According to r²SCAN+rVV10, a neutral Te vacancy in Y2Ni2Te in P-6m2 (35-atom cell) has a density of states within about 0.4 eV of the Fermi energy of 0.880 states/eV per atom.
At the DFT (PBEsol) level, CuIn<sub>2</sub>AsTe<sub>2</sub> in #22 (remark: doubtful: it relaxed to a cell whose proportions differ from the given one's by over 8%) shows an elastic stiffness constant C<sub>44</sub> of 30.07 GPa, a VRH Poisson's ratio of 0.317, a longitudinal sound velocity v<sub>l</sub> (polycrystalline) of 3.738 km s⁻¹, a transverse wave speed c<sub>T</sub> in a polycrystalline solid of 1.936 km s⁻¹ and a Debye temperature Θ<sub>D</sub> from the average sound velocity of 209.5 K.
At the HSE12s level, the (001) face of Y<sub>2</sub>FeC<sub>2</sub> in #12 (16.9 Å film) (remark: doubtful: it includes the strain energy of another functional's geometry) shows a surface energy of 1.95 J/m^2.
At the DFT (r2SCAN) level, an isolated sheet of CrSeI in #11 (1 layer) shows an IP of 5.60 eV.
At the DFT (PBEsol) level, a neutral interstitial B atom in Ta<sub>2</sub>Pd in #129 (24-atom cell, Ta-rich) shows a ΔE<sub>f</sub> of 0.35 eV.
According to r²SCAN+D3(BJ), a neutral Se vacancy (site 1 of 4) in GaAlTeSe in P3m1 (48-atom cell, from the pure elements) has a ΔE<sub>f</sub> of 3.59 eV.
According to r²SCAN+rVV10, Li<sub>2</sub>TlICl<sub>2</sub> in #121 has a m<sub>e</sub>* of 0.49 m₀.
According to DFT-LDA, the (11-20) face of Hf<sub>2</sub>CSi in #194 (4.9 Å film) has a density of states within about 0.2 eV of the Fermi energy of 0.702 states/eV per atom.
At the DFT (r2SCAN) level, the (001) face of perovskite GdTiO<sub>3</sub> (8.0 Å film) (remark: doubtful: the cells may be in different spin or electronic states, so their differences needn't come from the stated change) shows an electron work function of 2.71 eV.
According to hybrid DFT (HSE06), the (11-20) face of PdAuNiSn<sub>2</sub> in #156 (4.4 Å film) has a calculated band gap of 0.00 eV.
At the hybrid DFT (HSE06) level, Ti<sub>2</sub>PdSi<sub>2</sub> in #12 shows a density of states within about 0.4 eV of the Fermi energy of 0.403 states/eV per atom.
At the DFT (r2SCAN) level, rock-salt ScS in Fm-3m shows a lattice parameter a of 5.210 Å. Experimentally, it has a = 5.172 Å (300 K, powder X-ray diffraction).
At the TASK level, Te at the I position in a sheet of InPbClI<sub>2</sub> (25% Te) (remark: doubtful) shows a total spin moment per cell of 1 μ_B.
According to SevenNet-l3i5 (machine-learned potential), neutral antisite Zn on the Au sublattice in Au<sub>2</sub>Cu<sub>3</sub>Zn<sub>3</sub> in #47 (32-atom cell, from the pure elements) has a ΔE<sub>f</sub> of 0.21 eV.
At the PET-OMat-S (machine-learned potential) level, W<sub>3</sub>Fe<sub>4</sub>Ga in #47 shows a G<sub>Hill</sub> of 66.42 GPa, a modulus of elasticity (Hill average) of 179.5 GPa, a highest Γ-point phonon frequency of the simulation cell of 249.9 cm-1, a VRH Poisson's ratio of 0.351, a longitudinal sound velocity v<sub>l</sub> (polycrystalline) of 4.666 km s⁻¹ and a transverse wave speed c<sub>T</sub> in a polycrystalline solid of 2.235 km s⁻¹.
At the TM level, the (100) surface of AgAl3 in P4/nmm (5.7 Å film) shows a density of states within about 0.2 eV of the Fermi energy of 0.350 states/eV per atom.
According to hybrid DFT (HSE06), In8Se3S in Cm has an average volume per atom of 26.5 Å^3/atom.
At the r²SCAN+rVV10 level, the (100) face of Rh<sub>3</sub>Sn<sub>4</sub> in #12 (18.8 Å film) shows an electron work function of 4.31 eV.
According to DFT (r2SCAN), the (11-20) face of lithium borocarbide (LiBC) in #194 (4.1 Å film) has an average nearest-neighbor distance ⟨d<sub>NN</sub>⟩ of 1.685 Å, a film thickness (nucleus to nucleus) of 3.646 Å and a minimum interatomic distance of 1.405 Å.
According to r²SCAN+rVV10, a neutral In vacancy defect (14-fold site) in SrMg<sub>4</sub>In<sub>8</sub> in #12 (26-atom cell, from the pure elements) has a ΔE<sub>f</sub> of 0.76 eV.
At the optB88-vdW level, a (001) surface slab of Cu<sub>3</sub>Sn (about 10 Å thick, with Al for the outermost Sn) shows an electron work function of 4.57 eV.
At the DFT (r2SCAN) level, TiMnPtAl in #216 shows a lattice parameter a of 6.014 Å.
At the hybrid DFT (HSE06) level, CuIn<sub>6</sub>Bi in #123 shows an average volume per atom of 25.4 Å^3/atom.
According to DFT (PBEsol), the (100) surface of MgZnO2 in P-4m2 (8.1 Å film) has an IP of 5.62 eV.
According to HISS+SOC, the (110) face of La<sub>3</sub>NOS<sub>2</sub> in #12 (7.8 Å film) has an IP of 4.67 eV.
At the SG4 level, Ba3In2As3P in Cm shows a density of states within about 0.4 eV of the Fermi energy of 0.111 states/eV per atom.
According to DFT (r2SCAN), Y<sub>6</sub>MoO<sub>12</sub> in #148 has a calculated largest spacing between adjacent energy levels near the Fermi level of 2.634 eV and a calculated energy of the lowest unoccupied state relative to the highest occupied state of 2.634 eV.
According to r²SCAN+D4, a neutral F vacancy in HCuOF in P21/c (32-atom cell, from the pure elements) has a ΔE<sub>f</sub> of 3.84 eV.
According to DFT (PBEsol), a neutral Ge vacancy defect (site 2 of 5) in ordered Sn<sub>0.375</sub>Ge<sub>0.625</sub> in #8 (32-atom cell, Ge-rich) has a ΔE<sub>f</sub> of 1.24 eV.
At the rev-vdW-DF2 level, Ta<sub>2</sub>WGe<sub>3</sub>Si<sub>3</sub> in #5 shows a density of states within about 0.4 eV of the Fermi energy of 0.299 states/eV per atom.
At the DFT (PBEsol) level, ordered AlP<sub>0.25</sub>As<sub>0.25</sub>Sb<sub>0.5</sub> in #38 shows a transverse wave speed c<sub>T</sub> in a polycrystalline solid of 3.023 km s⁻¹ and a Debye temperature Θ<sub>D</sub> from the average sound velocity of 341.5 K.
According to DFT (PBEsol), Au substituting for Rh in C15 LaRh2 in Fd-3m (1 in 16) (remark: doubtful: the average over energy may be far from the value at the Fermi level itself, and can even change the other way) has a density of states within about 0.4 eV of the Fermi energy of 0.607 states/eV per atom.